At the PBE+D3(BJ) level, a 2D slab of O1-cobalt dioxide (P-3m1, trigonal) (3L) shows a cleavage energy of 0.34 J/m2.
According to HSE06@PBE, MgHg2Te3 (I-4m2) has a theoretical band gap of 0.81 eV.
At the DFT (PBEsol) level, ScYN2 (P4/mmm, tetragonal) shows a lattice constant a of 3.315 Å and a lattice constant c of 4.674 Å.
According to TPSS, an ordered AgBr0.5I0.5(11-20) slab (R3m, rhombohedral) (8.9 Å thick layer) has a theoretical band gap of 1.90 eV.
At the DFT (PBE) level, a B1 lanthanum monoselenide(001) slab (15.3 Å thick layer) shows a density of states within about 0.2 eV of the Fermi level of 0.528 states/eV per atom.
According to MACE-MPA-0 (machine-learned potential), the (100) surface of RhIrO4 (Cmmm) (12.8 Å film) has a surface energy of 1.28 J/m2.
At the DFT-LDA level, a neutral gallium-on-tellurium antisite (Ga_Te) in ordered GaTe0.25Se0.75 (P3m1, trigonal) (32-atom supercell, referenced to the pure elements) (remark: doubtful: it includes the strain energy of another functional's geometry) shows a formation energy of 2.69 eV.
According to r2SCAN meta-GGA, Ga substituting for Ge (site 3 of 3) in Ge3SiO8 (Pmmm) (1 in 12) has a lattice constant a of 2.831 Å, a lattice constant b of 6.170 Å, a lattice constant c of 6.189 Å, a mean distance from the doped site to its 6 nearest neighbours of 1.923 Å and a change in volume per atom of 0.625 %.
According to DFT (PBEsol), a sodium nitrite(100) slab (Imm2, orthorhombic) (3.5 Å thick layer) has a surface energy of 0.16 J/m2.
According to HSEsol, zinc-blende BeSe (F-43m) has a theoretical widest gap near the Fermi level of 3.459 eV and a theoretical gap between filled and empty levels of 3.459 eV. Measurements on it find a band gap of 4.0 eV.
According to DFT (PBE), a TiVO4(010) slab (Cmmm, orthorhombic) (13.1 Å thick layer) has a work function of 5.38 eV.
According to HSE06@PBE, a chalcopyrite silver aluminum telluride(110) slab (8.8 Å thick layer) has a theoretical smallest direct gap of 2.230 eV. In experiments on bulk AgAlTe2 (chalcopyrite, I-42d), the band gap is 2.27 eV (300 K).
According to DFT (PBEsol), Pt2CuZn (Fm-3m, cubic) has a formation energy of -0.36 eV/atom.
At the vdW-DF-C09 level, a neutral selenium vacancy defect (Vac_Se) in pyrite palladium diselenide (supercell of 24 atoms, under palladium-rich conditions) (remark: doubtful: it includes the strain energy of another functional's geometry) shows a formation energy of 0.82 eV.
According to r2SCAN meta-GGA, a neutral lead vacancy defect (Vac_Pb) (next to 4 Se and 2 Te) in ordered PbSe0.5Te0.5 (P4mm, tetragonal) (32-atom simulation cell) has a mean outward shift of the defect site's first shell of neighbours of 0.061 Å and a largest shift of a host atom of 0.128 Å.
According to MACE-MPA-0 (machine-learned potential), a neutral boron self-interstitial (B_i) in Ti2ReB2 (P4/mbm, tetragonal) (30-atom supercell, referenced to the pure elements) has a formation energy of 1.86 eV.
At the r2SCAN0 level, an YAlInN3(11-20) slab (P3m1, trigonal) (8.1 Å thick layer) shows an ionization potential of 4.85 eV.
At the HSE06@PBE level, Mg2SnSiN4 (P21, monoclinic) shows a theoretical band gap of 3.41 eV.
At the PBEsol+D3(BJ) level, a sheet of SnSSe (C2/m) (1 layer) shows an electron affinity of 5.31 eV.
According to DFT (PBE), a substitutional phosphorus impurity at the oxygen site (P_O) (site 1 of 4) in ScAlTa2O8 (Imm2, orthorhombic) (1 in every 24 substituted) has a net spin moment of the cell of 1 μB and a largest spin moment on one atom of 0.293 μB.
At the DFT (PBEsol) level, Cs3SrPb2Cl9 (P-3m1) shows a theoretical band gap of 3.20 eV.
At the HSE06 hybrid DFT level, GaScO3 (P3m1, trigonal) shows a theoretical smallest direct gap of 3.323 eV.
At the r2SCAN+SOC level, a Ta2WRu(110) slab (P4/mmm, tetragonal) (9.0 Å thick layer) (remark: doubtful: it includes the strain energy of another functional's geometry) shows a surface energy of 3.05 J/m2.
At the DFT-LDA level, MnZn4Se5 (Cm, monoclinic) shows a largest spin moment on one atom of 4.720 μB.
At the DFT (PBEsol) level, the (100) surface of Pt3Pd2 (C2/m) (4.0 Å film) shows a surface energy of 1.89 J/m2.
According to PBE+D3(BJ), a 2D slab of hexagonal gallium telluride (1 ML) has a theoretical smallest direct gap of 1.919 eV. In the lab, GaTe (P63/mmc) shows a smallest direct gap of 1.45 eV (film, optical transmission).
According to revTPSS, a zinc-blende gallium arsenide(110) slab (F-43m, cubic) (10.0 Å thick layer) has an electron affinity of 4.23 eV. When it is measured, the electron affinity is 4.07 eV (single crystal, (110) face, photoelectric threshold minus gap).
According to DFT-LDA, a 2D slab of PdTa2S3Se3 (Cm, monoclinic) (1 ML) has a work function of 5.51 eV.
According to EAM (force field), a bcc iron(001) slab (10.1 Å thick layer) has a surface energy of 2.46 J/m2. Experimentally, Fe (α (bcc), Im-3m) has a mean surface energy of 2.2 J/m².
According to DFT (PBEsol), an In3Al2GaP3As3(010) slab (Cm, monoclinic) (6.1 Å thick layer) has an electron affinity of 4.79 eV.
According to MACE-MPA-0 (machine-learned potential), a substitutional germanium impurity at the aluminum site (Ge_Al) in C15 CaAl2 (Fd-3m, cubic) (1 in every 16 substituted) has a substitution energy of -0.26 eV.
According to DFT (PBE), a neutral oxygen vacancy defect (Vac_O) in ordered Hf0.5Zr0.5O2 (I41/a, tetragonal) (24-atom supercell, referenced to the pure elements) (remark: doubtful: it includes the strain energy of another functional's geometry) has a formation energy of 5.93 eV.